DFT results

- MgSe (space group No. 160), uniaxial strain ε = +1.6% along [1-100]: HSE06+BSE refractive index at 589 nm with excitons 2.407 [experiment: unstrained MgSe (phase not stated): refractive index 2.48 (at 589 nm)]
- ZnY2O4 (space group No. 227): HSE06+BSE refractive index at 589 nm with excitons 2.087
- CsPN2 (space group No. 227): HSE06+BSE refractive index at 589 nm with excitons 2.265
- KSnFI2 (space group No. 11): G0W0+BSE refractive index at 589 nm with excitons 2.389
- rock-salt ZnO (space group Fm-3m), -0.5% uniaxial strain along [001]: HSE06+BSE refractive index at 589 nm with excitons 2.240 [experiment: unstrained ZnO (P63mc): refractive index 2.029 (at 589 nm)]
- BeMg3SeTeS2 (space group No. 8): HSE06+BSE refractive index at 589 nm with excitons 2.501
- AlB4N5 (space group No. 82), under 2 GPa: HSE06+BSE refractive index at 589 nm with excitons 2.147
- AlBN2 (space group P-4m2), +1.5% biaxial strain in the (110) plane, other dimensions held: HSE06+BSE refractive index at 589 nm with excitons 2.269
- ScAlN2 (space group No. 31): HSE06+BSE refractive index at 589 nm with excitons 2.483
- Cs2Li4Br5Cl (space group I-42m), at 1.5 GPa: HSE06+BSE refractive index at 589 nm with excitons 1.865
- Ca2MgSe3 (space group No. 164): HSE06+BSE refractive index at 589 nm with excitons 2.597
- Ga2AlN3 (space group No. 156): HSE06+BSE refractive index at 589 nm with excitons 2.326
- YAlO3 (space group R-3c), +2.4% biaxial strain in the (0001) plane, other dimensions held: HSE06+BSE refractive index at 589 nm with excitons 2.087 [experiment: unstrained YAlO3 (Pnma): refractive index 1.97 (mean index)]
- Ba2SiF8 (space group No. 12): HSE06+BSE refractive index at 589 nm with excitons 1.521
- 4H-ZnS, uniaxial strain ε = -1.2% along [11-20]: HSE06+BSE refractive index at 589 nm with excitons 2.562 [experiment: unstrained ZnS (phase not stated): refractive index 2.4 (approximate)]
- GaN (space group No. 136): HSE06+BSE refractive index at 589 nm with excitons 2.485 [experiment: GaN (hexagonal, P63mc): refractive index 2.33 (at 1240 nm, at 1 eV)]
- HfSnO4 (space group No. 65): G0W0+BSE refractive index at 589 nm with excitons 2.000
- Pb2HgO2Cl2 (space group C2/m): HSE06+BSE refractive index at 589 nm with excitons 2.442
- NaTlI2 (space group R3m): HSE06+BSE refractive index at 589 nm with excitons 2.451
- GaAl2N3 (space group No. 139), (001) plane strained biaxially by -1.6%: HSE06+BSE refractive index at 589 nm with excitons 2.346 [experiment: GaAl2N3 (alloy, P63mc): refractive index 2.174 (film, in the basal plane, prism coupling at 632.8 nm)]
- CsRbLi2S2 (space group No. 99): HSE06+BSE refractive index at 589 nm with excitons 2.242
- Ba2OS (space group R-3m): HSE06+BSE refractive index at 589 nm with excitons 2.388
- Al3P2As (space group No. 156): HSE06+BSE refractive index at 589 nm with excitons 3.175
- Ruddlesden-Popper Ba2SnO4: HSE06+BSE refractive index at 589 nm with excitons 2.086